Computed values

[PBEsol] GaBN2 (space group P-4m2, tetragonal): bulk modulus B = 264 GPa
[rSCAN] β-Zr, at 0.5 GPa: electronic density of states near the Fermi level (within about 0.2 eV) = 1.734 states/eV per atom, average vF = 4.156 10⁵ m/s
[PBEsol] Ti4ZnGeC2 (space group P-6m2): electronic density of states near the Fermi level (within about 0.2 eV) = 0.476 states/eV per atom
[LDA] Sn2ScCuO6 (space group Pmm2, orthorhombic) (remark: doubtful): electronic density of states near the Fermi level (within about 0.2 eV) = 0.115 states/eV per atom
[PBE] PdCeSrO4 (space group I4mm, tetragonal), on the lattice of SrCeNiO4 (remark: doubtful): electronic density of states near the Fermi level (within about 0.2 eV) = 0.954 states/eV per atom
[PBE] ordered ZnS0.5Se0.5 (space group P3m1, trigonal), +3% biaxial strain in the (0001) plane, other dimensions held: mean NN distance = 2.433 angstrom, shortest S–neighbor distance in the first coordination shell = 2.387 angstrom, maximum distance from S to its first-shell neighbors = 2.454 angstrom
[PBE+D3(BJ)] WCu2S2Se2 (space group Fmm2, orthorhombic), at 2 GPa: calculated Eg^dir = 1.271 eV
[HSE06] rock-salt NaF: calculated band gap = 8.20 eV; vs expt.: band gap = 11.5 eV (approximate value)
[PBEsol] Bi2O3 (space group Fdd2, orthorhombic), +2% biaxial strain in the (010) plane, other dimensions held: mean NN distance = 2.202 angstrom, shortest O–neighbor distance in the first coordination shell = 2.198 angstrom
[PBEsol] AlTlAs2 (space group P4/mmm, tetragonal), at 1.5 GPa (remark: doubtful): electronic density of states near the Fermi level (within about 0.2 eV) = 0.377 states/eV per atom
[LAK] ordered Hf0.75Ti0.25O2 (space group Pmm2, orthorhombic) (remark: doubtful: it includes the strain energy of another functional's geometry): E − E(Immm ordering) = 2.674 meV/atom
[r²SCAN] YH2 (space group Fm-3m, cubic), on the lattice of LaH2: lowest zone-center optical phonon frequency (negative if imaginary) = 599.1 cm-1
[SevenNet-0 (machine-learned potential)] FePb3S4 (space group Cmmm): volume per atom = 23.8 Å3/atom
[PBEsol] NiAl2 (space group P-3m1), -0.8% uniaxial strain along [0001]: electronic density of states near the Fermi level (within about 0.2 eV) = 0.413 states/eV per atom, strain energy = 0.821 meV/atom, tension-positive uniaxial stress = -2.265 GPa
[PBE+D3(BJ)] Ga4Au4SSe7 (space group P3m1, trigonal), at 2 GPa: ρ_calc = 7.318 g/cm^3, mean NN distance = 2.451 angstrom, average distance from the Au site to its 4 nearest neighbors = 2.479 angstrom
[HSE03] TiAl2SrO6 (space group P4/mmm, tetragonal), on the lattice of SrAl2ZrO6: calculated Eg^dir = 1.452 eV
[PBE+D3(BJ)] TiSSe (space group P-3m1): bulk modulus B = 45 GPa
[rev-vdW-DF2] Cu2CdPbO4 (space group P4mm): volume per atom = 14.6 Å3/atom
[GFN1-xTB (tight binding)] Si3C (space group P-4m2, tetragonal), +3.6% biaxial strain in the (001) plane, other dimensions held: lowest zone-center optical phonon frequency (negative if imaginary) = 183.4 cm-1
[MACE-MPA-0 (machine-learned potential)] TaSbO5 (space group P1, triclinic), P1 order with 67% unlike pairs (remark: doubtful): E − E(Pm ordering) = -15.21 meV/atom
[PBE+D3(BJ)] Mo3TaS8 (space group Pmm2, orthorhombic), -0.8% uniaxial strain along [001]: volume per atom = 17.5 Å3/atom
[r²SCAN] Si-III (remark: without LO-TO splitting): highest phonon wavenumber at q = 0 (without LO–TO splitting) = 454 cm-1; vs expt.: Si (diamond cubic, Fd-3m): highest zone-centre phonon = 520 cm⁻¹ (single crystal, micro-Raman)
[PBEsol] CdPb3Te4 (space group R-3m, rhombohedral) (remark: doubtful): εs = 122.0
[r²SCAN] cubic SnMg2, at 3 GPa: volume per atom = 24.2 Å3/atom; vs expt.: SnMg2 (Fm-3m) at ambient pressure: volume = 25.73 Å³/atom (diffraction)
[PBEsol] InAgSTe (space group I2_12_12_1, orthorhombic), -0.75% uniaxial strain along [010]: lattice constant a = 6.037 angstrom, cell parameter along the b axis = 6.145 angstrom, c = 12.08 angstrom, ρ_calc = 5.666 g/cm^3, mean NN distance = 2.579 angstrom, shortest Ag–neighbor distance in the first coordination shell = 2.516 angstrom
[RPBE] CaSO4 (space group F-43m), -2% uniaxial strain along [111] (remark: without LO-TO splitting): highest phonon wavenumber at q = 0 (without LO–TO splitting) = 1060 cm-1; vs expt.: unstrained CaSO4 (Cmcm): highest zone-centre phonon = 1160 cm⁻¹ (Raman)
[PET-OMat-S (machine-learned potential)] NiAs-type CoS (space group P6_3/mmc, hexagonal): formation energy per atom = -0.30 eV per atom; vs expt.: formation enthalpy = -80.8 kJ/mol (298 K)
[Stillinger-Weber (force field)] ordered CdS0.5Se0.5 (space group P3m1, trigonal), -1.5% uniaxial strain along [0001]: volume per atom = 26.0 Å3/atom
[SevenNet-l3i5+D3(BJ) (machine-learned potential)] ordered MgS0.5Se0.5 (space group P3m1, trigonal), +1% uniaxial strain along [0001]: volume per atom = 24.1 Å3/atom
[PBEsol] CeSrO3 (space group P3m1, trigonal), -3% biaxial strain in the (0001) plane (remark: doubtful): directionally averaged hole effective mass (harmonic mean) = 3.676 mₑ
[r²SCAN] BiInAg (space group Imm2, orthorhombic), -1% uniaxial strain along [010]: maximum distance from Bi to its first-shell neighbors = 3.602 angstrom, mean ε_trans = 0.394 %
[MACE-MPA-0 (machine-learned potential)] beta-MnO2, +2.4% biaxial strain in the (001) plane, other dimensions held: strain energy = 9.881 meV/atom, average in-plane normal stress (+ tensile, − compressive) = 6.225 GPa